Computed values

AM05 predicts that Ca3In2 (P4/mbm, No. 127) has a formation energy per atom of -0.42 eV per atom.
LDA gives Fe2NiPt (Pmmm, No. 47) a net magnetization of 1.58 Bohr magnetons per atom.
PET-OMAD-S (machine-learned potential) predicts that InGaAlN3 (Cc) (+1.6% uniaxial strain along [010]) has a mean atomic volume of 12.3 Å3/atom.
PBE0@PBE predicts that RbLiTa2O6 (R32) (at 10 GPa) has a calculated bandgap energy of 5.01 eV.
r2SCAN gives Co2IrTa (P4/mmm, No. 123) a mean density of states in a window of roughly ±0.2 eV centred on E_F of 0.626 states/eV per atom and an average Fermi velocity of 3.443 10⁵ m/s.
HSE06@PBE predicts that hydrogen (Cmmm, No. 65) has a calculated E_g (direct) of 10.34 eV. In the lab, H2 (P63/mmc) shows a band gap of 14.5 eV (vacuum-ultraviolet absorption).
r2SCAN+rVV10 predicts that S8Se2Sn4Zr (P3m1, No. 156) (+1% biaxial strain in the (0001) plane) has a reciprocal of the direction-averaged inverse hole effective mass of 0.769 m_e.
r2SCAN predicts that CNNb2 (Imm2, No. 44) (-1.5% biaxial strain in the (010) plane) has a calculated bandgap energy of 0.00 eV.
r2SCANh gives β-hafnium nitride chloride (+1.5% biaxial strain in the (0001) plane) a calculated bandgap energy of 3.19 eV. In experiments on unstrained HfNCl (β, R-3m), the band gap is 3.5 eV (indirect, approximate).
SevenNet-0 (machine-learned potential) gives O6RuSr2Zr (P4/mmm, No. 123) a C44 of 54.51 GPa.
PET-OMAD-S (machine-learned potential) gives Ba2O6TiZr (Amm2, No. 38) (+3% biaxial strain in the (001) plane) a mean atomic volume of 14.4 Å3/atom.
PBEsol gives CuO2Ti (R-3m, No. 166) (+1.5% biaxial strain in the (0001) plane) a mean atomic volume of 11.2 Å3/atom.